Simulation summary

| Compound | Space group | Case | Theory | Remark | Result | measured |
|---|---|---|---|---|---|---|
| Cd4HfSnO8 | P2/m | +1% biaxial strain in the (010) plane, other dimensions held | MACE-MPA-0 (machine-learned potential) | - | energy relative to the unstrained cell 2.514 meV/atom; mean in-plane stress, positive in tension 2.937 GPa | - |
| double perovskite Ba₂ZnMoO₆ | - | pressure: 8 GPa | DFT (PBEsol) | without LO-TO splitting | highest zone-center phonon frequency 822 cm-1 | Ba2ZnMoO6 (Fm-3m) at ambient pressure: highest zone-centre phonon 785 cm⁻¹ (powder, Raman) |